DFT results

crystal  symmetry  case  theory  remark  atomic volume [Å³ per atom]  experiment
Al₂TaTi  Amm2  -1% biaxial strain in the (010) plane  DFT-PBEsol  -  15.8  -
ordered Ge₁.₅Si₁.₅N₄  P6̄  -  PET-OMAD-S (machine-learned potential)  -  11.4  -
GaIn₃SSe₃  P3m1  -1.5% biaxial strain in the (0001) plane  DFT (LDA)  -  25.9  -
beta-gallium(II) selenide  -  -  DFT (LDA)  -  23.5  volume 24.13 Å³/atom (diffraction)
C₃Ge₂Si₅  Imm2  at 1.5 GPa  GFN1-xTB (tight binding)  doubtful: it relaxed to a cell whose proportions differ from the given one's by over 8%  15.5  -
LiAu2PbSn2  R3m  -  MACE-MPA-0 (machine-learned potential)  -  25.0  -
NiS  Fm-3m  -1% biaxial strain in the (001) plane  CHGNet 0.3.0 (machine-learned potential)  -  12.9  unstrained NiS (R3m): volume 14.02 Å³/atom (diffraction)
Ga2AlSb3  Imm2  +1% uniaxial strain along [100]  MACE-MPA-0 (machine-learned potential)  -  29.9  -